DFT results

TiGeSi (Cmcm); r2SCAN; electrical resistivity at 300 K: 20.0 μΩ cm
Fe6Si (R-3m); PBEsol; electrical resistivity at 300 K: 26.0 μΩ cm
Ti5Ge3N (P6_3/mcm); r2SCAN; electrical resistivity at 300 K: 65.0 μΩ cm
SrAg2Ge2 (I4/mmm); r2SCAN; electrical resistivity at 300 K: 13.0 μΩ cm
Ti5Ru4Rh (P4/mmm); r2SCAN; electrical resistivity at 300 K: 21.0 μΩ cm
YHfPd4Al2 (P-6m2); PBEsol + spin-orbit coupling; electrical resistivity at 300 K: 21.0 μΩ cm
YRh4Ge2 (Pnma); PBEsol; electrical resistivity at 300 K: 75.0 μΩ cm
Pd2Ga3 (P-3m1); r2SCAN; electrical resistivity at 300 K: 18.0 μΩ cm
Hf3C2N (Immm); r2SCAN; electrical resistivity at 300 K: 11.0 μΩ cm
V5SiB2 (I4/mcm); r2SCAN; electrical resistivity at 300 K: 23.0 μΩ cm
LaOsSi3 (I4mm); r2SCAN; electrical resistivity at 300 K: 32.0 μΩ cm
LuCuIn (P-62m); r2SCAN; electrical resistivity at 300 K: 21.0 μΩ cm
HoRuGa3 (Pm-3m); r2SCAN; electrical resistivity at 300 K: 36.0 μΩ cm
rammelsbergite (NiAs2) (Pnnm); r2SCAN; electrical resistivity at 300 K: 16.0 μΩ cm
D019 Fe3Ga (P6_3/mmc); PBEsol; electrical resistivity at 300 K: 38.0 μΩ cm
MnCo8 (I4/mmm); PBEsol; electrical resistivity at 300 K: 8.1 μΩ cm
BaRhIn2 (Cmcm); r2SCAN; electrical resistivity at 300 K: 30.0 μΩ cm
LaPdPb (P-62m); r2SCAN; electrical resistivity at 300 K: 53.0 μΩ cm
Hf2NbC3 (P-3m1); PBEsol + spin-orbit coupling; electrical resistivity at 300 K: 22.0 μΩ cm
Sc6Te2S (C2/m); r2SCAN; electrical resistivity at 300 K: 86.0 μΩ cm
SrRh2As2 (P2_1/c); PBEsol; electrical resistivity at 300 K: 69.0 μΩ cm
Au (Fm-3m); PBEsol + spin-orbit coupling; electrical resistivity at 300 K: 2.9 μΩ cm [experimental value: resistivity 2.2 μΩ cm (fcc, 300 K)]
GdRh3C (Pm-3m); PBEsol; electrical resistivity at 300 K: 22.0 μΩ cm [experimental value: resistivity 180 μΩ cm (polycrystal, 295 K)]
TaB2 (I41/amd); r2SCAN; electrical resistivity at 300 K: 9.1 μΩ cm [experimental value: TaB2 (P6/mmm): resistivity 14 μΩ cm (298 K, probably sintered sample)]